formula & symmetry & system & theory & remark & result & measured \\
\hline
Fe2PI & P-6m2 & - & HSEsol & - & magnetic moment 1.81 μB per atom & - \\
WMo2Pt6 & C2/m & - & PBEsol & - & shortest Pt nearest-neighbour distance 2.699 Å; longest center-to-vertex distance in the Pt coordination polyhedron 2.796 Å & - \\
Sr2CP2Cl2 & C2/m & -3% biaxial strain in the (001) plane, other dimensions held & GLLB-SC & - & hole effective mass m$_{h}$* harmonically averaged over directions 0.891 m_0 & - \\
tetragonal Ba$_{3}$ZrTi$_{2}$O$_{9}$ & P4mm, #99 & under uniaxial strain of -1% in the [001] direction & r²SCAN & - & a-axis lattice constant 4.091 Å; c 12.07 Å; ρ 6.107 g cm⁻³; mean NN distance 2.167 Å; shortest O nearest-neighbour distance 1.934 Å; longest center-to-vertex distance in the O coordination polyhedron 2.137 Å & - \\
tetragonal Th$_{2}$Cu & I4/mcm, #140 & - & r²SCAN & - & a-axis lattice constant 7.316 Å; c 5.710 Å; ρ 11.47 g cm⁻³; mean NN distance 3.015 Å & a = 7.28 Å (CuAl2 type (C16), X-ray powder diffraction) \\
tetragonal Ga$_{3}$SbAs$_{2}$ & I$\bar{4}$m2, #119 & - & r²SCAN & - & theoretical minimum direct band gap 0.428 eV & - \\
CuPt-ordered InAs$_{0.5}$Sb$_{0.5}$ & - & - & PBEsol & - & average volume per atom 31.4 A^3/atom & - \\
SnSO$_{4}$ & - & ultrathin sheet & HSE06@PBE & - & electron affinity χ 3.22 eV & - \\
α-quartz GeO$_{2}$ & P3$_{1}$21, #152 & - & LDA & - & lowest zone-center optical phonon frequency (negative if imaginary) 123.1 1/cm; one-third of the trace of the high-frequency dielectric tensor 3.239; mean long-wavelength refractive index 1.800; birefringence n$_{∥}$ − n$_{⊥}$ relative to the optic axis 0.033 & refractive index 1.735 (quartz), size of the birefringence 0.04 (hexagonal); GeO2 (P42/mnm): electronic permittivity 4.4 (along c) \\
tetragonal Li$_{3}$AgCl$_{3}$Br & I4mm, #107 & under uniaxial strain of +2% in the [110] direction & PBE & without LO-TO splitting & highest optical phonon frequency at Γ 280 1/cm & - \\
monoclinic Zn$_{2}$SnGeN$_{4}$ & Pc, #7 & under uniaxial strain of -2% in the [100] direction & PBEsol & - & longest center-to-vertex distance in the Ge coordination polyhedron 1.898 Å; average lateral strain 0.500 % & - \\
Y2Ga5N7 & R-3m & - & LDA & - & hole effective mass m$_{h}$* harmonically averaged over directions 0.697 m_0 & - \\
GaS & - & ultrathin sheet & HSE06@PBE & - & theoretical band gap 3.27 eV & - \\
SrCaTiSnO6 & Pmmm & - & rigid-ion Morse (force field) & without LO-TO splitting & highest optical phonon frequency at Γ 824 1/cm & - \\
orthorhombic LiCr$_{3}$O$_{8}$ & Pnnm, #58 & under uniaxial strain of -1% in the [001] direction & PBEsol & not the ground state & magnetic moment 0.25 μB per atom & - \\
trigonal CaMg$_{2}$Sb$_{2}$ & P$\bar{3}$m1, #164 & - & PBEsol & - & ρ 3.960 g cm⁻³; mean NN distance 2.920 Å; a-axis lattice constant 4.642 Å; c 7.463 Å; average nearest-neighbor distance at the 7-coordinate Sb site 3.018 Å & density 3.95 g/cm³ (Al2CaSi2 type, direct density measurement), a = 4.649, c = 7.561 Å (polycrystal, powder X-ray diffraction) \\
orthorhombic HfGeO$_{4}$ & Cmmm, #65 & keeping the HfSnO$_{4}$ lattice & GW (G0W0@PBE) & - & theoretical band gap 1.73 eV & - \\
ordered GeS$_{0.5}$Se$_{0.5}$ & - & ultrathin sheet & PBEsol & - & E$_{vac}$ − E$_{VBM}$ 4.43 eV & - \\
orthorhombic ZrHf$_{2}$O$_{6}$ & C222, #21 & - & MACE-MPA-0 (machine-learned potential) & without LO-TO splitting & highest optical phonon frequency at Γ 887 1/cm & - \\
trigonal TaWCN & P3m1, #156 & - & PET-OMat-S (machine-learned potential) & without LO-TO splitting & highest optical phonon frequency at Γ 713 1/cm & - \\
TiWO5 & I4mm & - & PBE & - & average volume per atom 17.8 A^3/atom & - \\
monoclinic InGaO$_{3}$ & Cm, #8 & uniaxially strained by +3% along [010], zero transverse strain & PBEsol & - & hole effective mass m$_{h}$* harmonically averaged over directions 2.323 m_0; energy relative to the unstrained structure 7.771 meV/atom; stress along the uniaxial loading direction (positive for tension) 7.098 GPa & - \\
monoclinic Ga$_{2}$TiO$_{5}$ & C2/c, #15 & under uniaxial strain of +1.6% in the [010] direction & PBEsol & - & theoretical band gap 2.22 eV & - \\
monoclinic In$_{4}$Ga$_{3}$AlN$_{8}$ & Pm, #6 & - & PBE & - & shortest In nearest-neighbour distance 2.111 Å; longest center-to-vertex distance in the In coordination polyhedron 2.239 Å & - \\